Computed values

SnO in Pmn21 | rev-vdW-DF2 | calculated band gap 1.44 eV; vs measured: SnO (P4/nmm): band gap = 0.7 eV